Calculated properties

r2SCAN run on Pt2AgIn [P4/mmm] finished: bulk modulus = 174 GPa
r2SCAN run on Y-Ni-Al compound Y4Ni4Al [C2/m] finished: bulk modulus = 88 GPa
r2SCAN run on strontium molybdenum nitride Sr5Mo2N7 [P-1] finished: bulk modulus = 72 GPa
r2SCAN run on nickel tin sulfide NiSnS [Pca2_1] finished: bulk modulus = 109 GPa
r2SCAN run on Ca-Mg-Zn compound Ca2MgZn9 [R-3m] finished: bulk modulus = 64 GPa
r2SCAN run on Mn3SnN antiperovskite finished: bulk modulus = 90 GPa
r2SCAN run on La-Ni-Al compound LaNi4Al [Cmmm] finished: bulk modulus = 135 GPa [expt.: LaNi4Al (alloy, P6/mmm): bulk modulus 126.6 GPa (ultrasound)]
r2SCAN run on Hf-Pd-Zn compound Hf2PdZn [P4/mmm] finished: bulk modulus = 142 GPa
r2SCAN run on Sc-Mg compound Sc6Mg7 [R-3m] finished: bulk modulus = 50 GPa
r2SCAN+U run on Ba2FeSbO6 [Fm-3m] finished: bulk modulus = 157 GPa
r2SCAN run on Y4SbPS2 [P2/m] finished: bulk modulus = 84 GPa
r2SCAN+U run on CaV(AsO4)2 [C2/m] finished: bulk modulus = 70 GPa
r2SCAN+rVV10 run on GdAs [Fm-3m] finished: bulk modulus = 80 GPa
r2SCAN run on V-Mo-Rh compound V2MoRh3 [P4/mmm] finished: bulk modulus = 266 GPa
r2SCAN run on Ni4AuAl3 [P4/mmm] finished: bulk modulus = 180 GPa
r2SCAN+rVV10 run on Ba4In2Te2Se5 [P4/mbm] finished: bulk modulus = 34 GPa
r2SCAN run on europium aluminum phosphide Eu3Al2P4 [C2/c] finished: bulk modulus = 58 GPa
r2SCAN run on Mg-Ag-Ga compound Mg4Ag2Ga5 [P2/m] finished: bulk modulus = 64 GPa
r2SCAN run on palladium telluride Pd13Te2 [P-1] finished: bulk modulus = 159 GPa
r2SCAN run on V-W-Ru compound V4W3Ru2 [P-3m1] finished: bulk modulus = 272 GPa
r2SCAN run on CaLa2Au8 [C2/m] finished: bulk modulus = 86 GPa
r2SCAN run on calcium azide [Fddd] finished: bulk modulus = 52 GPa [expt.: bulk modulus 31 GPa]
r2SCAN run on Cs3KTe2O8 [P-3m1] finished: bulk modulus = 23 GPa
r2SCAN run on Pd3Pt [Cmmm] finished: bulk modulus = 204 GPa
r2SCAN run on YAg2Si2 [I4/mmm] finished: bulk modulus = 106 GPa
r2SCAN run on Mg-Rh-Au compound Mg2RhAu3 [Pm] finished: bulk modulus = 122 GPa
r2SCAN run on Sc-Rh-Al compound Sc2Rh3Al [Cmmm] finished: bulk modulus = 167 GPa
r2SCAN run on Ti-V-W compound TiV4W3 [P4/mmm] finished: bulk modulus = 214 GPa
r2SCAN run on La-Pt-Al compound La3Pt4Al7 [C2/m] finished: bulk modulus = 106 GPa
r2SCAN run on Ti-Pd-Pt-Zn compound TiPdPtZn [I-4m2] finished: bulk modulus = 192 GPa
r2SCAN run on yttrium palladium silicide YPd2Si2 [I4/mmm] finished: bulk modulus = 142 GPa
r2SCAN run on Ca3Ag3SbAs2 [P-62m] finished: bulk modulus = 64 GPa